First-principles data

Ru2CoPt4Ag (space group P4/mmm)
functional: LDA
theoretical band gap: 0.0 eV

Cs4TiVF10 (space group C2/m), on the lattice of Rb4TiVF10
functional: PBEsol
largest spin moment on one atom: 1.676 μB

Mg2Si3 (space group Pnnm)
functional: PET-OMAD-S (machine-learned potential)
lowest optical phonon at the zone centre (negative if imaginary): -140.0 cm⁻¹

CdPb4Te5 (space group I4/mmm)
functional: GFN1-xTB (tight binding)
remark: without LO-TO splitting
highest zone-center phonon: 152 cm⁻¹

Li2SrCrO4 (space group I-42m)
functional: SevenNet-l3i5 (machine-learned potential)
bulk modulus: 75 GPa

MnPtNi2 (space group P4/mmm)
functional: r2SCAN
bulk modulus: 195 GPa

Pb4CdS3Se2 (space group I4/mmm), +2.4% uniaxial strain along [001]
functional: HSEsol
theoretical smallest direct gap: 1.041 eV

NiAs-type MgTe, under uniaxial strain of -1% in the [1-100] direction
functional: PBEsol
volume: 26 Å³ per atom
expt.: unstrained MgTe (P63mc): volume = 33.00 Å³/atom (diffraction)